PET-OMat-S (machine-learned potential) predicts that Ni₂IrPtCu₂Al₂ in P4̄m2, #115 has a volume of 13 Å³/atom. MACE-MPA-0 (machine-learned potential) predicts that Co₅Ge in P3̄m1, #164 has a volume of 11 Å³/atom. r2SCAN meta-GGA gives V₂Al in I4/mcm, #140 (remark: doubtful) a volume of 14 Å³/atom. PET-MAD-S 1.6 (machine-learned potential) predicts that Hg5SSeTe3 in R3m has a volume of 32 Å³/atom. r2SCAN meta-GGA predicts that FeGaAl in I4mm, #107 (at 8 GPa) has a volume of 12 Å³/atom. HSE06+D3 predicts that C₅H₄N₂O₃Se₂ in P1̄, #2 (at 3 GPa) has a volume of 10 Å³/atom. r2SCAN meta-GGA gives Li₃NiO₂ in P4₂/mnm, #136 a volume of 11 Å³/atom. HSE06 hybrid DFT predicts that PtAgSn₆ in R3̄, #148 has a volume of 25 Å³/atom. DFT (PBEsol) predicts that NbVTi₄Si₂C₈ in Pm, #6 has a volume of 12 Å³/atom. r2SCAN meta-GGA predicts that V₃Mo₂ in R3̄m, #166 has a volume of 14 Å³/atom. r2SCAN+D3(BJ) gives VHf₂Pt₂S₁₀ in P3̄m1, #164 a volume of 20 Å³/atom. Experimentally, unstrained SnO2 (P42/mnm) has a volume of 11.92 Å³/atom (diffraction). DFT (PBEsol) gives alpha-PbO2-type SnO2 in Pbcn (-2.4% uniaxial strain along [001]) a volume of 12 Å³/atom.